* cubic CuAu₃ [Pm-3m], neutral V_Cu defect, calculated in a cell of 32 atoms: DFT-r2SCAN density of electronic states g(E) within roughly 0.4 eV on either side of the Fermi level 0.266 states/eV per atom
* hexagonal AlSc₃ [P6₃/mmc], Y_Sc defect, Y doping level: 5.56%: DFT-PBEsol density of electronic states g(E) within roughly 0.4 eV on either side of the Fermi level 1.303 states/eV per atom
* tetragonal TaTiBa₂O₆ [P4/mmm]: DFT-PBE (remark: doubtful: the average over energy may be far from the value at the Fermi level itself, and can even change the other way) density of electronic states g(E) within roughly 0.4 eV on either side of the Fermi level 0.218 states/eV per atom
* trigonal MoSiC₂ [P3m1]: DFT-r2SCAN density of electronic states g(E) within roughly 0.4 eV on either side of the Fermi level 0.388 states/eV per atom
* rhombohedral ordered AlP₀.₅As₀.₅ [R-3m]: DFT-PBE density of electronic states g(E) within roughly 0.4 eV on either side of the Fermi level 0.328 states/eV per atom
* tetragonal In₂AgIrBa [I4mm], Pd_Ag defect, sublattice concentration 1/5: optB88-vdW density of electronic states g(E) within roughly 0.4 eV on either side of the Fermi level 0.595 states/eV per atom
* rhombohedral BAlSb₂ [R3m], neutral Cuᵢ defect, calculated in a cell of 28 atoms: DFT-PBE density of electronic states g(E) within roughly 0.4 eV on either side of the Fermi level 0.165 states/eV per atom
* tetragonal ZnPd₂Ti [P4/mmm], Mn_Ti defect, Mn doping level: 12.5%: AM05 density of electronic states g(E) within roughly 0.4 eV on either side of the Fermi level 0.782 states/eV per atom, spin polarization P close to the Fermi level -3.83 %, total spin magnetic moment of the cell 4.066 μB, maximum atom-resolved spin moment 3.784 μB
* monoclinic Al₄B₄N₇As [Pm]: rVV10 density of electronic states g(E) within roughly 0.4 eV on either side of the Fermi level 0.060 states/eV per atom
* hexagonal NiMoP [P-62m], neutral V_Mo defect, calculated in a cell of 27 atoms: revPBE density of electronic states g(E) within roughly 0.4 eV on either side of the Fermi level 0.606 states/eV per atom
* Ni2MnSi [Fm-3m]: DFT-PBEsol density of electronic states g(E) within roughly 0.4 eV on either side of the Fermi level 0.660 states/eV per atom, spin polarization P close to the Fermi level -24.26 %, maximum atom-resolved spin moment 3.195 μB
* hexagonal NiSe [P6₃/mmc]: DFT-r2SCAN density of electronic states g(E) within roughly 0.4 eV on either side of the Fermi level 0.676 states/eV per atom
* trigonal TaHf₄S₆Te₄ [P-3m1]: r2SCAN+rVV10 density of electronic states g(E) within roughly 0.4 eV on either side of the Fermi level 0.302 states/eV per atom
* Th2Cu [I4/mcm], neutral Cu interstitial, 24-atom cell: DFT-PBEsol density of electronic states g(E) within roughly 0.4 eV on either side of the Fermi level 1.108 states/eV per atom
* C15 Cr₂Nb: DFT-PBE (remark: doubtful) density of electronic states g(E) within roughly 0.4 eV on either side of the Fermi level 1.013 states/eV per atom
* ZrTiN2 [R-3m], neutral Zr-on-Ti antisite, 28-atom cell: DFT (LDA) density of electronic states g(E) within roughly 0.4 eV on either side of the Fermi level 0.373 states/eV per atom
* PtSe₂, Bi_Pt defect in a sheet, Bi doping level: 8.33%: GFN1-xTB (tight binding) density of electronic states g(E) within roughly 0.4 eV on either side of the Fermi level 0.177 states/eV per atom
* trigonal Mo₂NbS₃Se₃ [P3m1], neutral V_S defect (site 1 of 3), calculated in a cell of 36 atoms: DFT (LDA) density of electronic states g(E) within roughly 0.4 eV on either side of the Fermi level 0.254 states/eV per atom
* cubic NiO [Fm-3m], Al_Ni defect, Al doping level: 6.25%: DFT-PBEsol (remark: not the ground state; doubtful: the cells may be in different spin or electronic states, so their differences needn't come from the stated change) density of electronic states g(E) within roughly 0.4 eV on either side of the Fermi level 0.848 states/eV per atom, spin polarization P close to the Fermi level -25.43 %, total spin magnetic moment of the cell 15.24 μB, maximum atom-resolved spin moment 1.386 μB
* Ta [Im-3m]: DFT-r2SCAN density of electronic states g(E) within roughly 0.4 eV on either side of the Fermi level 1.243 states/eV per atom
* Sc2PBr3 [P4/mmm]: DFT-PBEsol density of electronic states g(E) within roughly 0.4 eV on either side of the Fermi level 0.331 states/eV per atom
* cubic SnFe₃ [Fm-3m]: DFT (LDA) density of electronic states g(E) within roughly 0.4 eV on either side of the Fermi level 0.971 states/eV per atom, spin polarization P close to the Fermi level -27.01 %, maximum atom-resolved spin moment 2.524 μB [measured: SnFe3 (P63/mmc): ordered moment = 2.2 μB (for Fe, saturation magnetisation)]
* monoclinic AlAu [P2₁/m], (010)-oriented surface, 3.5 Å thick film: DFT-PBEsol (remark: doubtful) density of electronic states g(E) within roughly 0.4 eV on either side of the Fermi level 0.428 states/eV per atom
* YCI, Te_I defect in a sheet, sublattice concentration 1/8: DFT-PBE density of electronic states g(E) within roughly 0.4 eV on either side of the Fermi level 0.262 states/eV per atom
* B2 RuZr [Pm-3m]: DFT-PBE density of electronic states g(E) within roughly 0.4 eV on either side of the Fermi level 0.360 states/eV per atom
* orthorhombic Co₂WVSi₂ [Pmc2₁]: DFT-PBE density of electronic states g(E) within roughly 0.4 eV on either side of the Fermi level 0.715 states/eV per atom
* Zr4MoC5 [R-3m], neutral Mo-on-Zr antisite (site 1 of 2), 30-atom cell: DFT-PBE density of electronic states g(E) within roughly 0.4 eV on either side of the Fermi level 0.292 states/eV per atom
* trigonal MoHfN₂ [P3], neutral Mo_Hf defect (6-fold site), calculated in a cell of 36 atoms: vdW-DF density of electronic states g(E) within roughly 0.4 eV on either side of the Fermi level 0.320 states/eV per atom
* HfTaSi [Fmmm], Nb substituting for Ta, 12.5% Nb: vdW-DF-C09 density of electronic states g(E) within roughly 0.4 eV on either side of the Fermi level 0.535 states/eV per atom
* B2 AlIr [Pm-3m], neutral Ir-on-Al antisite, 32-atom cell: DFT-PBE density of electronic states g(E) within roughly 0.4 eV on either side of the Fermi level 0.382 states/eV per atom
* Sc2TiRu3 [P-3m1]: DFT-PBE (remark: doubtful) density of electronic states g(E) within roughly 0.4 eV on either side of the Fermi level 0.628 states/eV per atom
* Al2NP [R-3m]: DFT-PBE density of electronic states g(E) within roughly 0.4 eV on either side of the Fermi level 0.197 states/eV per atom